Benchmark for SrGa2 (P6/mmm)

Lattice constant c. In the lab it is 4.732 Å (AlB2 type) and 4.736 Å (AlB2 type). Calculations give 4.79 Å with DFT-r2SCAN, 4.778 Å with DFT-PBE and 4.707 Å with DFT-PBEsol.

Lattice constant a. Experiment gives 4.345 Å (AlB2 type) and 4.344 Å (AlB2 type). Calculations give 4.369 Å with DFT-PBE, 4.308 Å with DFT-r2SCAN and 4.297 Å with DFT-PBEsol.

Melting point. Measurements give 1045 °C, or 1318 K (congruent, thermal analysis) and 1316 K (polycrystal, DSC in sealed Nb ampoule). Calculations give 1201 K with DFT-PBEsol.